Computed values

We ran PBEsol on Rb3SbTe3 (space group R3m) and found that its calculated minimum direct band gap is 0.888 eV.
When InSbS3 (space group C2/m) (+1% biaxial strain in the (100) plane, other dimensions held) is calculated with DD-RSH-CAM, the calculated minimum direct band gap is 1.954 eV.
We ran evGW0@r²SCAN on Cu2ZnSiTe4 (space group I-4) and found that its calculated minimum direct band gap is 1.265 eV. In the lab, Cu2ZnSiTe4 (stannite, I-42m) shows a band gap of 1.47 eV (300 K, direct).
When antifluorite Li2Te is calculated with LC-ωPBE, the calculated minimum direct band gap is 8.641 eV.
When rocksalt CaTe is calculated with PBEsol0, the calculated minimum direct band gap is 4.209 eV.
When CaCdZnS3 (space group #8) is calculated with DD-r²SCANH, the calculated minimum direct band gap is 3.854 eV.
When Sn2Sb2STe4 (space group #164) is calculated with rVV10 (remark: doubtful: the gap is so narrow that the bands may be crossed or inverted), the calculated minimum direct band gap is 0.039 eV.
When Ga2Al2PAs3 (space group Fmm2) (+0.75% biaxial strain in the (001) plane) is calculated with HSE06, the calculated minimum direct band gap is 2.034 eV.
When Ca2MoO5 (space group #5) (under 6 GPa pressure) is calculated with HSE06, the calculated minimum direct band gap is 4.696 eV.
When Al3GaInN5 (space group Imm2) (on the lattice of Sc3GaInN5) is calculated with r²SCAN, the calculated minimum direct band gap is 1.717 eV.
We ran LC-ωPBE on BaSrSi (space group F-43m) and found that its calculated minimum direct band gap is 4.607 eV.
We ran HISS+SOC on ordered Ga0.4Al0.6As (space group #8) (under 1 GPa pressure) and found that its calculated minimum direct band gap is 2.652 eV.
When ordered Rb0.5Na0.5ZnP (space group #164) is calculated with r²SCAN, the calculated minimum direct band gap is 1.308 eV.
We ran HSE06 on Ba2ScNaO4 (space group #123) and found that its calculated minimum direct band gap is 1.993 eV.
When Ga3PAs2 (space group #44) is calculated with mBJ, the calculated minimum direct band gap is 1.950 eV.
We ran HSE06 on fergusonite LaNbO4 (space group #15) ((010)-plane biaxial strain: +1%) and found that its calculated minimum direct band gap is 5.395 eV. Experiment gives unstrained LaNbO4 (monoclinic fergusonite, C2/c) a band gap of 4.35 eV (powder, UV-vis diffuse reflectance).
When K2HOCl (space group #11) (+1% axial strain in the [001] direction) is calculated with HSE06, the calculated minimum direct band gap is 5.489 eV.
When HfAuGa (space group #216) ((001)-plane biaxial strain: +1%) is calculated with PBEsol0, the calculated minimum direct band gap is 1.859 eV.
When LaBi2O4Br (space group P4/mmm) (+1.6% uniaxial strain along [100], other dimensions held) is calculated with PBEsol, the calculated minimum direct band gap is 1.557 eV.
We ran LAK on ordered In0.5Al0.5N (space group #160) ((10-10)-plane biaxial strain: +1.5%) and found that its calculated minimum direct band gap is 1.365 eV. As measured, In0.5Al0.5N (alloy, wurtzite, P63mc) has an optical gap of 2.56 eV (film, sputtered on sapphire, degenerate n-type 10^20-10^21 cm-3, Burstein-Moss shifted).
We ran HSE06 on AgPS (space group #62) (under 4.5 GPa pressure) and found that its calculated minimum direct band gap is 1.076 eV.
We ran PBE0 on Cu2CdSnTe4 (space group I-42m) and found that its calculated minimum direct band gap is 1.244 eV.
We ran HSE06 on La4Sc2O9 (space group #156) (at the lattice parameters of La4Y2O9) and found that its calculated minimum direct band gap is 4.661 eV.
When Ca4NBiTe (space group #63) is calculated with HSE06, the calculated minimum direct band gap is 1.730 eV.
When half-Heusler ZrPdSn ((111)-plane biaxial strain: -1%) is calculated with GW (G0W0 from PBEsol), the calculated minimum direct band gap is 1.486 eV.
When ordered Ge0.25Si0.75 (space group #156) is calculated with ωB97X, the calculated minimum direct band gap is 5.727 eV.
When ScTaO4 (space group #65) is calculated with LDA, the calculated minimum direct band gap is 2.510 eV.
When Al5P4As (space group I-4m2) (-3.6% uniaxial strain along [100]) is calculated with HSE06, the calculated minimum direct band gap is 2.091 eV.
We ran r²SCAN on NaSrInF6 (space group #149) (under 5 GPa pressure) and found that its calculated minimum direct band gap is 6.674 eV.
We ran HSE06 on PdSiS3 (space group #12) (-1.5% axial strain in the [010] direction) and found that its calculated minimum direct band gap is 2.566 eV.
We ran HSE06 on chalcopyrite ZnSiP2 (-0.8% axial strain in the [100] direction) and found that its calculated minimum direct band gap is 2.062 eV, its E(ε) − E(0) is 0.438 meV per atom and its σ_uniaxial (tensile > 0) is -0.865 GPa. When unstrained ZnSiP2 (chalcopyrite, I-42d) is measured, the smallest direct gap is 2.98 eV (A transition, pseudodirect material).
When BeZnSe2 (space group Pmn21) is calculated with r²SCAN, the calculated minimum direct band gap is 2.913 eV.